First-principles data

According to PBE, KLaBi (space group I4/mmm) has a volume of 42 Å³ per atom.

According to CHGNet 0.3.0 (machine-learned potential), Cd2InSbO2 (space group I4/mmm) (at 5 GPa) has a volume of 19 Å³ per atom.

At the PBEsol level, Mg2Pt (space group P6222) (+1% biaxial strain in the (10-10) plane) shows a volume of 19 Å³ per atom.

At the PBEsol level, Cu2MnN2 (space group P-3m1) shows a volume of 9 Å³ per atom.

At the LDA level, PbNbO3 (space group Pm-3m) shows a volume of 13 Å³ per atom.

According to PBE, Ag5CuSn2 (space group Pmm2) (+2.4% uniaxial strain along [100]) has a volume of 19 Å³ per atom.

According to PET-OMat-S (machine-learned potential), Ti2CN (space group C2/m) (R-3m order) has a volume of 10 Å³ per atom.

According to PET-OMAD-S (machine-learned potential), tungsten trioxide (space group Pm-3m) has a volume of 14 Å³ per atom. When WO3 (P21/c) is measured, the volume is 13.24 Å³/atom (diffraction).

According to PBEsol, Sn3Ge5 (space group Pm) has a volume of 27 Å³ per atom.

At the PBEsol level, B20 MnSi (space group P213) shows a volume of 11 Å³ per atom. In the lab, it shows a volume of 11.84 Å³/atom (diffraction).

At the PBEsol level, HfZrMo2C4 (space group C2/m) shows a volume of 11 Å³ per atom.

According to LDA, Ge2SbGaTe5 (space group P3m1) (at 1 GPa) has a volume of 27 Å³ per atom.

According to r2SCAN, zirconium germanate (space group I-4m2) (+1.5% biaxial strain in the (110) plane) has a volume of 13 Å³ per atom. As measured, unstrained ZrGeO4 (I41/a) has a volume of 10.41 Å³/atom (diffraction).

According to revPBE, α-cristobalite-like carbon dioxide has a volume of 8 Å³ per atom. Measurements on CO2 (Pa-3) find a volume of 14.82 Å³/atom (150 K, diffraction).

According to r2SCAN, WHfSi2O8 (space group Imm2) (-1% biaxial strain in the (001) plane) has a volume of 10 Å³ per atom.

According to PBE, TiAgPt2 (space group P4/mmm) has a volume of 16 Å³ per atom.